Benchmark for C8H9I3O2Te (P-1)

Volume
- calculated, r2SCAN+rVV10: 15.11 Å³/atom
- experiment: 15.50 Å³/atom (293 K, diffraction)